Calculated properties

| crystal | symmetry | functional | mean atomic volume [Å3/atom] | experiment |
|---|---|---|---|---|
| Ce2B3C5 | No. 38 | DFT (r2SCAN) | 10.8 | - |
| TbNbO4 | C2/m | DFT (r2SCAN) | 15.4 | TbNbO4 (C2/c): volume 12.99 Å³/atom (296 K, diffraction) |
| MoNi4Rh4 | No. 139 | DFT (PBE) | 12.8 | - |
| ScCrFeB6 | No. 51 | DFT (PBE) | 8.3 | - |